[HSE06] rhombohedral Zn2InGaO5 (R3m): calculated band gap = 3.0 eV [lab value: Zn2InGaO5 (P63/mmc): band gap 3.23 eV (powder, optical gap)]